crystal & space group & functional & average volume per atom [Å³ per atom] & lab value \\
\hline
CuPt₃Mn₄Sb₄ & P4̄3m & DFT (r2SCAN) & 20 & - \\
CdPbO₂F₂ & Fdd2 & DFT (r2SCAN) & 14 & - \\
CuCrSnSe4 & Imma & DFT (r2SCAN) & 22 & - \\
Ta₄USi₃ & C2/m & DFT (PBE) & 17 & - \\
GaSe & P6₃mc & DFT (PBE) & 29 & volume 24.41 Å³/atom (diffraction) \\
BaCd2Bi2 & Pnma & DFT (r2SCAN) & 34 & - \\
AlAuLa & P6̄m2 & DFT (r2SCAN) & 24 & - \\
K3Ni2F8 & Pmma & r2SCAN+U & 15 & - \\
V2O3F & C2/m & r2SCAN+U & 11 & - \\
AlNd₂O₃N & I4mm & DFT (PBE) & 13 & volume 12.28 Å³/atom (diffraction) \\
KLiSi2O5 & P21 & DFT (PBE) & 14 & volume 12.99 Å³/atom (150 K, diffraction) \\
ScLi₂PS & P3̄m1 & DFT (r2SCAN) & 17 & - \\
ZrLa₂BaO₆ & R3̄ & DFT (r2SCAN) & 17 & - \\
NiTeCl & P4₂/mmc & DFT (r2SCAN) & 23 & - \\
PbSrP₂Se₆ & Pc & r2SCAN+rVV10 & 26 & - \\
AuCu₃Ho₂Si₄ & P4̄m2 & DFT (r2SCAN) & 16 & - \\